Simulation summary

Within SevenNet-0 (machine-learned potential), Sn$_2$GeSiO$_8$ [C2] is found to have a minimum optical phonon frequency ω$_{min}$ at the Γ point (imaginary modes negative) of 54.67 1/cm.
Ni$_2$PdPtGe$_4$ [Pm] was studied in WC (remark: doubtful: the average over energy may be far from the value at the Fermi level itself, and can even change the other way), where its D(E) averaged from about 0.2 eV below to about 0.2 eV above E$_F$ equals 0.351 states/eV per atom.
CuNiIrRu [Pmm2] was studied in LDA, where its theoretical band gap E$_g$ equals 0.00 eV.
WIrO$_5$ [Amm2] (+1% [010] uniaxial strain) was studied in PBE, where its theoretical band gap E$_g$ equals 0.00 eV.
Within PBEsol, PbLa$_3$ [Pm$\bar{3}$m] is found to have a D(E) averaged from about 0.2 eV below to about 0.2 eV above E$_F$ of 1.454 states/eV per atom.
A 2D sheet of GaSe was studied in PBE, where its ionization energy equals 5.83 eV.
Within r2SCAN, CdY [Pm$\bar{3}$m] (remark: without LO-TO splitting) is found to have a highest phonon wavenumber at q = 0 (without LO–TO splitting) of 129 1/cm.
InGaO3 [P63/mmc] was studied in LDA, where its formation energy from the elements equals -2.03 eV per atom.
When AlAs (F-43m) is measured, the volume is 22.67 Å³/atom (diffraction). WZ AlAs was studied in PBE, where its volume per atom equals 23.6 A^3/atom.
Within MACE-MPA-0 (machine-learned potential), RuHfPb$_2$O$_6$ [I4mm] is found to have a formation energy from the elements of -1.91 eV per atom.
Within MACE-MPA-0 (machine-learned potential), PdVPt$_2$Ge$_2$Si$_2$ [Pm] is found to have a G$_{Hill}$ of 56.06 GPa and a Hill Young's modulus E$_H$ of 149.6 GPa.
Within BLYP, HfZrN2 [P4/mmm] (-1.5% uniaxial strain along [110]) is found to have a volume per atom of 12.3 A^3/atom.
Within PBE, Al$_4$NiRhRu$_2$ [R$\bar{3}$m] (-2% [0001] uniaxial strain) is found to have a volume per atom of 13.0 A^3/atom.
Au$_4$NCl [I$\bar{4}$m2] (under 4 GPa) was studied in r2SCAN, where its change in cell volume equals -3.675 %.
Within HSE06, NbInPb$_2$O$_6$ [Amm2] ((100) plane strained biaxially by +2%) is found to have a theoretical direct band gap of 3.898 eV.
In experiments on BiNa3 (6-layer polytype, P63/mmc), the band gap is 0.07 eV (film, 4 layers, 4.5 K, scanning tunnelling spectroscopy). cubic BiNa$_3$ (under 2 GPa) was studied in PBE, where its theoretical band gap E$_g$ equals 0.00 eV.